DFT results

| formula | space group | case | theory | mean atomic volume [A^3/atom] | measured |
|---|---|---|---|---|---|
| rhombohedral In4Se3S | R3m | +0.5% uniaxial strain along [11-20] | MACE-MPA-0+D3(BJ) (machine-learned potential) | 29.5 | - |
| ScInBiO2 | I4mm | - | PBEsol | 18.0 | - |
| hexagonal LuNiAs | P63/mmc | - | OFR2 | 16.9 | - |
| rock-salt SnTe | Fm-3m | -2.25% uniaxial strain along [001] | AM05 | 30.5 | unstrained SnTe (Fm-3m): volume = 31.45 Å³/atom (diffraction) |
| orthorhombic CsCuSe | Cmcm | +2.4% uniaxial strain along [100] | PBEsol | 35.7 | - |
| cubic LuAgZn2 | Fm-3m | - | PBEsol | 17.0 | - |
| GaB3N3As | R3m | - | r²SCAN+rVV10 | 9.1 | - |
| orthorhombic RuPt2 | Immm | - | HSE06 | 14.5 | - |